First-principles data

Task: estimate the SevenNet-0 (machine-learned potential) result for MnNiO2 (space group #65) (at 4 GPa).
Answer: cell volume per atom 10.2 Å3/atom

Task: estimate the DFT-PBEsol result for WO2 (space group Fm-3m).
Answer: cell volume per atom 9.8 Å3/atom
When WO2 (P21/c) is measured, the volume is 11.09 Å³/atom (diffraction).

Q: What does DFT-PBEsol give for IrV (space group #51)?
A: The cell volume per atom is 13.5 Å3/atom.
In the lab, IrV (P4/mmm) shows a volume of 13.79 Å³/atom (diffraction).

Q: What does DFT-r2SCAN give for I4In2Sn (space group #12) (at 1.5 GPa)?
A: The cell volume per atom is 37.2 Å3/atom.

Task: estimate the DFT-PBEsol result for CdMgTe2 (space group #115).
Answer: cell volume per atom 33.8 Å3/atom

Q: What does HSE06+D3(BJ) give for Se4TaTe2Zr2 (space group #156)?
A: The cell volume per atom is 23.8 Å3/atom.

Task: estimate the PET-MAD-S 1.6+D3(BJ) (machine-learned potential) result for Rb4AlGa3Si2Ge2 (space group Imm2) (+2.4% uniaxial strain along [001]).
Answer: cell volume per atom 29.5 Å3/atom

Q: What does PET-OMAD-S (machine-learned potential) give for Ba2LaO6Ta (space group #12) (-3% biaxial strain in the (001) plane)?
A: The cell volume per atom is 15.7 Å3/atom.